Computed values

With PBEsol, we obtain for orthorhombic Nb₃Mo₁₃ [Amm2] (under an applied pressure of 5 GPa) a near-Fermi-level density of states (DOS, window half-width ≈ 0.4 eV) of 0.554 states/eV per atom.

With PET-MAD-S 1.6 (machine-learned potential), we obtain for tetragonal In₄BiTe₃ [I4/mmm] a stiffness matrix element C44 of 16.15 GPa, an isotropic Poisson ratio (VRH) of 0.309, an isotropic aggregate V_P of 3.199 km/s, a transverse acoustic velocity v_T in polycrystalline form of 1.680 km/s and a Debye temperature (elastic) of 179.6 K.

Calculations on cubic RbCaRhF₆ [F-43m] with PET-MAD-S 1.6 (machine-learned potential) yield a lowest optical-branch frequency at the BZ center (negative for an imaginary mode) of -154.8 cm^-1.

Calculations on tetragonal RhCo₃Ni₂Ga₆ [I4/mmm] (lattice parameters set to RhCo₃Ni₂Al₆ values) with PBEsol yield a bulk modulus K of 205 GPa.

Calculations on monoclinic C₂H₈BrN [C2/m] (lattice parameters set to C₂H₈IN values) with ωB97X yield a computed band gap E_g of 10.30 eV.

Calculations on orthorhombic BaAlCuS₃ [Cmcm] with EV93 yield a computed band gap E_g of 0.94 eV.

Calculations on UBiTe [P4/nmm] (+3% biaxial strain in the (001) plane, other dimensions held) with PBEsol+SOC yield a total magnetic moment per atom of 0.74 μ_B/atom. Experiment gives unstrained UBiTe (P4/nmm) a saturation moment per atom of 0.7333 μB (single crystal, along c, 2 K, VSM magnetisation against field).

With MS-PBEl, we obtain for rhombohedral Ca₂TaTiO₆ [R3] (lattice parameters set to Ca₂TaPbO₆ values) a total magnetic moment per atom of 0.10 μ_B/atom.

With r2SCAN, we obtain for tetragonal RhCu₃ [I4/mmm] a near-Fermi-level density of states (DOS, window half-width ≈ 0.2 eV) of 0.589 states/eV per atom and an average Fermi velocity of 2.278 10⁵ m/s.

Calculations on rhombohedral Hf₂MnCo₃ [R-3m] (-0.5% biaxial strain parallel to (0001)) with PBEsol+DMFT yield a max. long-lived d moment (PM state) of 1.655 Bohr magnetons and a largest unscreened (instantaneous) d-shell local moment of 2.491 Bohr magnetons.

With r2SCAN, we obtain for rhombohedral ordered Cd₀.₈Zn₀.₂S₀.₂Te₀.₈ [R3m] a lattice constant a of 4.475 Å, a lattice parameter c of 55.02 Å, a D_calc of 5.521 g/cm^3 and an average nearest-neighbour interatomic distance of 2.693 Å.

Calculations on orthorhombic C₃Si [Pmma] (+1.5% biaxial strain parallel to (001)) with PBEsol yield a strain energy of 6.601 meV/atom and a mean in-plane stress σ_∥ (positive = tensile) of 8.760 GPa.

Calculations on tetragonal Mn₂FeCoC₄ [I-4] (uniaxial strain ε = -2.4% along [001]) with r2SCAN yield a total magnetic moment per atom of 0.22 μ_B/atom.

Calculations on rock-salt LaN [Fm-3m] with MACE-MPA-0 (machine-learned potential) yield a bulk modulus K of 124 GPa. In the lab, LaN (Fm-3m) shows a bulk modulus of 135 GPa (rocksalt (B1), powder, 300 K, high-pressure XRD).

Calculations on monoclinic Mg₂Ni₃O₈ [C2/m] with HSE06 yield a formation enthalpy of -1.39 eV atom⁻¹.

Calculations on a 2D sheet of ordered Sn₀.₅Ge₀.₅Bi₂Se₄ with BLYP+D3(BJ) (remark: doubtful) yield an ionization potential (IP) of 5.42 eV.